Calculated properties

At the GGA-PBEsol level, B2 nickel monoaluminide [#221] (under an applied pressure of 1.5 GPa) shows a density of states within about 0.2 eV of the Fermi energy of 0.409 states/eV per atom and a ⟨vF⟩ of 7.067 10⁵ m/s.
At the GGA-PBEsol level, orthorhombic HfSi (hafnium monosilicide) [#65] shows a lowest ω_opt(Γ) (< 0 if imaginary) of 99.16 cm⁻¹.
According to HSE06@PBE, monoclinic ZnCdCl2Br2 [#8] (under biaxial strain of +2% in the (100) plane) has a theoretical Eg^dir of 4.325 eV.
According to GGA-PBEsol, trigonal NiMo3Ti2 [#156] (under an applied pressure of 5 GPa) has a density of states within about 0.2 eV of the Fermi energy of 1.129 states/eV per atom.
At the GFN1-xTB (tight binding) level, monoclinic Ge2Si [#12] shows a V/N of 23.5 Å3/atom.
At the HSE06@PBE level, tetragonal YNbO4 (yttrium orthoniobate) [#115] shows a theoretical VBM–CBM gap of 3.80 eV. When YNbO4 (monoclinic fergusonite, C2/c) is measured, the band gap is 4.55 eV (powder, UV-vis diffuse reflectance).
According to LDA, tetragonal AgHfGe [#139] has a density of states within about 0.2 eV of the Fermi energy of 0.255 states/eV per atom.
At the GGA-PBEsol level, Pd4AuCuSn2 [Amm2] shows a density of states within about 0.2 eV of the Fermi energy of 0.408 states/eV per atom.
According to PET-OMAD-S+D3(BJ) (machine-learned potential), cubic caesium lead bromide has a V/N of 38.9 Å3/atom. As measured, it has a volume of 40.45 Å³/atom (diffraction).
At the GGA-PBE level, trigonal Al10MoW [#149] (under biaxial strain of -1% in the (0001) plane) shows a V/N of 15.2 Å3/atom.
According to LDA, ScCu2InO4 [C2/m] (-1% biaxial strain in the (001) plane) (remark: doubtful) has a hole effective mass (harmonic mean over directions) of 2.950 mₑ.
According to PW91, half-Heusler CuMgSb [#216] has a density of states within about 0.2 eV of the Fermi energy of 0.148 states/eV per atom.